At the DFT (PBEsol) level, Rb3AlF6 (space group I4/mmm) (remark: doubtful) shows a hole conductivity effective mass (directional harmonic mean) of 6.614 m₀.

According to DFT (PBEsol), Pd3Sn (space group P6_3/mmc) (constrained to the Ag3Sn lattice) has a near-Fermi-level density of states (DOS, window half-width ≈ 0.2 eV) of 0.414 states/eV per atom.

Experimentally, MnGa4 (Im-3m) has an ordered moment of 0.8 μB (cubic PtHg4 type, for Mn, 1.5 K, neutron powder diffraction). At the r2SCAN+rVV10 level, MnGa4 (space group Im-3m) (remark: not the ground state) shows a near-Fermi-level density of states (DOS, window half-width ≈ 0.2 eV) of 0.279 states/eV per atom, a spin polarisation of the electronic states near the Fermi level of 67.20 % and a largest atomic spin magnetic moment of 1.128 Bohr magnetons.

At the r2SCAN meta-GGA level, CdIn2SiO6 (space group R3) (ε = +4.5% along [0001], all other strain components zero) shows a CBM effective mass of 0.21 m₀.

According to Stillinger-Weber (force field), Hg2ZnSeTe2 (space group P3m1) has a compression modulus of 48 GPa.

At the HISS level, TaNb2Cr2N5 (space group Imm2) (under 15 GPa pressure) shows a largest atomic spin magnetic moment of 2.518 Bohr magnetons.

At the DFT (PBEsol) level, Al7As4Sb3 (space group R3) shows a hole conductivity effective mass (directional harmonic mean) of 0.210 m₀.

According to HSE06 hybrid DFT, NaAc2FeS6 (space group Fm-3m) has a net spin moment of 0.3 μB/atom.

At the DFT (PBEsol) level, scandium digermanate (space group C2/m) (constrained to the Sc2Si2O7 lattice) shows a theoretical band gap of 4.7 eV.

At the HISS level, C2H7N3O2 (space group P-1) (at 1 GPa) shows a theoretical lowest direct band-gap energy E_dir of 5.632 eV.

At the DFT-LDA level, Pt8Al (space group I4/mmm) shows a volume per atom of 15 A^3/atom.

At the r2SCAN meta-GGA level, BaSr2Ti3O9 (space group P4/mmm) (+0.5% (100) biaxial strain) shows a total energy per atom referenced to zero strain of 0.558 meV atom⁻¹ and a mean biaxial stress (tension positive) of 1.819 GPa.

At the rev-vdW-DF2 level, trifluorophosphine (space group Ama2) shows a volume per atom of 17 A^3/atom.

At the DFT-LDA level, PuOs2 (space group P63/mmc) shows a ΔE_f of -0.1 eV/atom.

At the MACE-MPA-0 (machine-learned potential) level, Ag2AlGaGeO6 (space group C2) shows a lowest zone-center optical phonon frequency (negative if imaginary) of 75.40 cm⁻¹.

According to r2SCAN meta-GGA, Ba2Au3Al4As (space group P-4m2) has a mass density of 7.659 g cm⁻³, an average nearest-neighbor distance of 2.819 Å, a length of lattice vector a of 4.651 Å, a length of lattice vector c of 10.51 Å and an average Al-site bond length (first coordination sphere) of 2.664 Å.

According to HSE06 hybrid DFT, Cr2Ni2AgAu3 (space group Fmmm) (constrained to the Cr2Pd2AgAu3 lattice) has a theoretical band gap of 0.0 eV.

According to DFT (PBEsol), Sc4Pt3Zn (space group P4/mmm) (-0.8% (001) biaxial strain) has a volume per atom of 17 A^3/atom.

At the TASK level, AgAlGeS4 (space group I-4) shows an energy at which optical absorption first reaches 10 per micrometre of 3.806 eV, a power reflection coefficient at 589 nm of 15.35 %, a n at 589 nm of 2.288, an extinction coefficient at 589 nm of 0.000, a n at 193 nm of 2.624 and an extinction coefficient at 193 nm of 1.385.

At the SCAN level, SnSi5C6 (space group P-4m2) (remark: doubtful) shows a hole conductivity effective mass (directional harmonic mean) of 0.559 m₀.

At the DFT (PBEsol) level, HgSbAs (space group P3m1) (remark: without LO-TO splitting) shows an ω_max(Γ) of 177 cm⁻¹.

According to r2SCAN meta-GGA, Pb4CdTe5 (space group I4/mmm) has a ΔE_f of -0.5 eV/atom.

At the PBEsol+D3(BJ) level, Cd3Mg2STe4 (space group Cm) shows a theoretical lowest direct band-gap energy E_dir of 1.036 eV.

According to r2SCAN meta-GGA, Hf3PdCoPtAl3 (space group P-6) has a theoretical band gap of 0.0 eV.

According to HSE06 hybrid DFT, FeCu12In3 (space group P4/mmm) has a net spin moment of 0.2 μB/atom.

According to PBEsol+DMFT, Ru3RhPt2 (space group P3m1) has a largest persistent d-electron local moment in the paramagnet of 0.145 Bohr magnetons, a max. d-shell μ_inst of 1.597 Bohr magnetons and a QP mass enhancement of 1.130.

At the r2SCAN+rVV10 level, ReIr3 (space group P6_3/mmc) (remark: doubtful) shows a near-Fermi-level density of states (DOS, window half-width ≈ 0.2 eV) of 0.772 states/eV per atom.

At the LDA (VWN) level, MgRh4CoGa2 (space group P4/mmm) (+3.6% [001]/[110] shear strain) shows a theoretical band gap of 0.0 eV.

According to MACE-MPA-0 (machine-learned potential), AuGa (space group P2_1/m) has a ΔE_f of -0.2 eV/atom.

According to r2SCAN meta-GGA, Zr3Co3Zn2Hg (space group Amm2) (-3% (001) biaxial strain) (remark: doubtful) has a total energy per atom referenced to zero strain of 17.46 meV atom⁻¹ and a mean biaxial stress (tension positive) of -5.768 GPa.

According to HISS+SOC, LaZnGa (space group Imm2) has a theoretical band gap of 0.0 eV.

Experimentally, Mg2GeO4 (spinel, Fd-3m) has an optical gap of 5.1 eV (film, spectroscopic ellipsometry). At the TASK level, magnesium orthogermanate (space group Fd-3m) shows a theoretical lowest direct band-gap energy E_dir of 5.265 eV.